Simulation summary

[HSE06] orthorhombic La₂NCl₃ (space group Ibam): volume = 25 A^3/atom
[r2SCAN] LuNbO4 (space group P4/nbm): volume = 12 A^3/atom
[PBE] TlF (space group P4/nmm): volume = 28 A^3/atom; vs experimental value: TlF (Pma2): volume = 21.63 Å³/atom (diffraction)
[r2SCAN] hexagonal NbBe₂H₉ (space group P6̄): volume = 9 A^3/atom